How well do first-principles methods describe PuOs2 (Fd-3m)?

Lattice constant a
- calculated, PBEsol: 7.47 Å
- measured: 7.53 Å (diffraction)

Volume
- calculated, r²SCAN: 18.03 Å³/atom
- calculated, SOGGA: 17.14 Å³/atom
- calculated, SevenNet-0 (machine-learned potential): 17.29 Å³/atom
- calculated, PBEsol: 17.37 Å³/atom
- measured: 17.79 Å³/atom (diffraction)